Simulation summary

compound	space group	functional	remark	formation energy [eV/atom]	observed
Ag2POF5	Imm2	SOGGA	-	-1.71	-
Zr₂IrCo₃Si₄	P4̄m2	DFT (PBEsol)	-	-0.90	-
ScPt2Cu	P4/mmm	r2SCAN meta-GGA	-	-0.96	-
Mg₂HgZnS₄	I4̄2m	WC	doubtful: it includes the strain energy of another functional's geometry	-0.97	-
SnSiP₂	I4̄2d	r²SCAN+D3(BJ)	doubtful: it includes the strain energy of another functional's geometry	0.05	-
In₂CaF₄	I4/mmm	DFT-LDA	-	-2.82	-
Rb₄MoS₄	P4̄3m	DFT (PBEsol)	-	-0.86	-
Fe₄Pd₄Pt₅	I4/m	PET-OMat-S (machine-learned potential)	-	-0.18	-
Sr3Ca3Zn2	Pmm2	PET-OMat-S (machine-learned potential)	-	-0.10	-
Mg₇FeO₈	P4/mmm	DFT (PBEsol)	-	-2.57	-
InCuS₂	R3̄m	DFT-LDA	-	-0.43	InCuS2 (I-42d): formation enthalpy -222 kJ/mol (give or take 0.034, from 902 to 1,110 K, by Knudsen-cell mass spectrometry)
Hf₇AlN₂	Fm3̄m	HSE06 hybrid DFT	-	-0.77	-